Calculated properties

When unstrained GdMn2Si2 (ThCr2Si2 type, I4/mmm) is measured, the saturation moment per atom is 0.874 μB (powder, 4.2 K, at 20 kOe, Faraday method). With optPBE-vdW, we obtain for GdMn₂Si₂ (I4/mmm) (biaxially strained by +0.8% in the (001) plane) a net spin moment of 2.09 μB per atom.
Experimentally, UCu2Si2 (I4/mmm) has a saturation moment per atom of 0.31 μB (single crystal, 4.2 K, magnetisation). Calculations on UCu2Si2 (I4/mmm) with HSE06 hybrid DFT yield a net spin moment of 0.00 μB per atom.